Computed values

ordered Hf$_{0.5}$Ti$_{0.5}$O$_{2}$ (space group Pmma) | HSE06 | theoretical energy gap: 3.52 eV [measured: Hf0.5Ti0.5O2 (orthorhombic, Pbcn): optical gap 3.42 eV (film, annealed, indirect allowed transition, XPS Hf:Ti 0.38:0.62, optical absorption)]
Ag, (0001) film, about 14 Å thick, with Ti for the outermost Ag | vdW-DF-C09 | theoretical energy gap: 0.00 eV
FeNi, (001)-cut slab, roughly 8 Å in thickness, a {311} face of the cubic parent, outermost iron substituted with manganese | r2SCAN | theoretical energy gap: 0.00 eV
Mg4Zn2CdO7 (space group C2/m) | PBE | theoretical energy gap: 1.49 eV
Al$_{2}$GaPAs$_{2}$ (space group P3m1) | r2SCAN | theoretical energy gap: 1.62 eV
Bi$_{2}$O$_{2}$Se(101) (space group I4/mmm), 3.7 Å thick | PBEsol | theoretical energy gap: 1.70 eV
rutile MgF$_{2}$(001), 4.6 Å thick | rVV10 | theoretical energy gap: 5.36 eV [measured: bulk MgF2 (P42/mnm): optical gap 11.8 eV (single crystal)]
ordered HgTe$_{0.25}$Se$_{0.75}$ (space group P$\bar{4}$3m) | r2SCANh | theoretical energy gap: 0.30 eV
GaS (space group R-3m), sheet, 3 layers | PBEsol+D3 | theoretical energy gap: 1.78 eV [measured: GaS (3-layer polytype, R-3m): band gap 2.55 eV (film, room-temperature photoluminescence)]
Pd (space group Fm-3m), (001) surface, 11.6 Å film | PBE+SOC | theoretical energy gap: 0.00 eV [measured: bulk Pd (Fm-3m): band gap 0 eV (a metal, no gap)]
AlB$_{5}$N$_{6}$ (space group Cm), 2D sheet, 1-layer-thick film | LDA | theoretical energy gap: 3.12 eV
Co, (110) film, about 9 Å thick, with Pd for the outermost Co | PBEsol | theoretical energy gap: 0.00 eV
AlBP$_{2}$ (space group P$\bar{4}$m2) | WC | theoretical energy gap: 0.53 eV
alpha-Sn (space group Fd-3m), (110) surface, 11.7 Å film, hydrogen-capped | PBEsol+D3(BJ) (remark: doubtful: the gap is so narrow that the bands may be crossed or inverted) | theoretical energy gap: 0.11 eV [measured: bulk Sn (Fd-3m): band gap 0 eV (at an unstated temperature)]
WZ InP | WC | theoretical energy gap: 0.39 eV [measured: InP (P63mc): band gap 1.42 eV (nanostructure, 300 K, photoluminescence)]
body-centered cubic Ag$_{3}$PO$_{4}$ | PW91 | theoretical energy gap: 0.26 eV
Si$_{3}$CGe$_{2}$(11$\bar{2}$0) (space group P3m1), 3.6 Å thick | PBEsol | theoretical energy gap: 0.53 eV
ordered PbTe$_{0.25}$Se$_{0.75}$ (space group C2/m) | HSE06 | theoretical energy gap: 0.92 eV
ordered Hg$_{0.8}$Zn$_{0.2}$S(11$\bar{2}$0) (space group R3m), 6.2 Å thick | LDA | theoretical energy gap: 1.04 eV
BaPbCaWO6 (space group I-4) | r2SCANh | theoretical energy gap: 3.83 eV
ordered Mo$_{0.5}$W$_{0.5}$S$_{2}$, 2D sheet | HSE06@PBE | theoretical energy gap: 2.34 eV
ordered Al$_{0.5}$Ga$_{0.5}$Sb (space group P$\bar{4}$m2) | PBEsol | theoretical energy gap: 0.40 eV
chalcopyrite CuGaSe2 (space group I-42d) | HSE06 | theoretical energy gap: 1.15 eV [measured: band gap 1.68 eV (bulk)]
4H-SnS$_{2}$ (space group P6$_{3}$mc) | PBE0@PBE | theoretical energy gap: 2.62 eV [measured: band gap 2.22 eV (4-layer polytype, optical absorption)]
Sn$_{3}$SiGe$_{5}$C$_{9}$ (space group P31m) | LDA | theoretical energy gap: 1.30 eV
Zr$_{2}$HfN$_{3}$(10$\bar{1}$0) (space group P$\bar{3}$m1), 11.2 Å thick | PBE | theoretical energy gap: 0.00 eV
ordered InP$_{0.5}$As$_{0.5}$(001) (space group P2$_{1}$3), 3.7 Å thick | HSE06 | theoretical energy gap: 2.49 eV
AlAgTe$_{2}$(11$\bar{2}$0) (space group P3m1), 8.8 Å thick | PBEsol | theoretical energy gap: 1.19 eV [measured: bulk AlAgTe2 (I-42d): band gap 2.27 eV (300 K, room-temperature measurement quoted from Tell et al.)]
rutile HfO$_{2}$ | PBEsol | theoretical energy gap: 3.98 eV [measured: HfO2 (phase not stated): band gap 5.9 eV]
Zr4PtPd3Si4 (space group Pm) | r2SCAN+rVV10 | theoretical energy gap: 0.00 eV
Co$_{2}$EuSi$_{2}$(101) (space group I4/mmm), 3.6 Å thick | PBE | theoretical energy gap: 0.00 eV [measured: bulk Co2EuSi2 (I4/mmm): band gap 0 eV (a metal, no gap)]
ScZr2C3 (space group I4/mmm), (001) surface, 6.9 Å film | LDA | theoretical energy gap: 0.00 eV